Crystal & Symmetry & Case & Functional & Average volume per atom [Å³/atom] & measured \\
\hline
ZrPtBi & F-43m & - & r2SCAN & 23.5 & - \\
ThIrSn & P-62m & - & r2SCAN & 22.7 & - \\
LaIrSiH & P4/nmm & - & r2SCAN & 16.9 & - \\
In3Bi2 & P-3m1 & - & rev-vdW-DF2 & 32.8 & - \\
NaSrAu2 & Fm-3m & - & PBEsol & 24.1 & - \\
Sb(OH)2Br & Fmm2 & - & optB86b-vdW & 19.6 & - \\
BiTa2Se4 & R-3m & - & r²SCAN+D4 & 23.1 & - \\
ZnSiTe3 & C2221 & - & r²SCAN+rVV10 & 30.6 & - \\
Pb2Bi2SiO4(PO4)2 & I212121 & - & r²SCAN+rVV10 & 14.5 & - \\
DyTl2In & P4/mmm & - & r2SCAN & 25.7 & - \\
Hg2UO4 & P2/m & - & r²SCAN+D4 & 18.0 & - \\
GaSbO4 & P21/c & - & r²SCAN+rVV10 & 10.7 & - \\
PdBr2 & Pnnm & - & r²SCAN+rVV10 & 26.4 & PdBr2 (C2/c): volume = 27.39 Å³/atom (diffraction) \\
RbLiNiF6 & F-43m & - & r²SCAN+U & 13.7 & - \\
Zr3Ir2PtGa3 & P-62m & - & r2SCAN & 17.3 & - \\
GeHPO3·H2O & P1 & - & r2SCAN & 11.8 & - \\
TlCdAsTe3 & R3m & - & r2SCAN & 32.7 & - \\
InGaO3 & R3c & - & HSE06 & 11.0 & InGaO3 (P63/mmc): volume = 11.42 Å³/atom (diffraction) \\
K2NaInSb2 & Cmce & - & r²SCAN+rVV10 & 33.3 & - \\
RbSr(CO3)F & P-6m2 & - & PBE & 17.2 & volume = 16.65 Å³/atom (293 K, diffraction) \\
Sr2Ag & I4/mmm & - & vdW-DF-cx & 35.8 & - \\
Sc3AlBr3 & Pm-3m & - & PBEsol & 23.2 & - \\
Sn2As2Te5 & P-3m1 & - & r²SCAN+rVV10 & 29.5 & - \\
TiOF & P21/c & no spin & r²SCAN+rVV10 & 11.1 & - \\
Al2ZrTe4Br2 & P-3m1 & - & r²SCAN+D4 & 33.1 & - \\
BaCaRh2H6 & P4/mmm & - & r2SCAN & 10.8 & - \\
RbGaBr4 & Pnma & - & r²SCAN+rVV10 & 34.9 & - \\
Sc3CuB & R-3c & - & PBE & 19.2 & - \\
Na3TbHg2Pb2 & Fmm2 & - & r2SCAN & 25.8 & - \\
Ga2S3 & C2/m & ISPIN = 1 & r²SCAN+rVV10 & 23.0 & Ga2S3 (Cc): volume = 21.34 Å³/atom (294 K, diffraction) \\
PrPtSb & P63mc & - & r2SCAN & 24.8 & - \\
KLaSe2 & R-3m & - & r²SCAN+rVV10 & 31.8 & - \\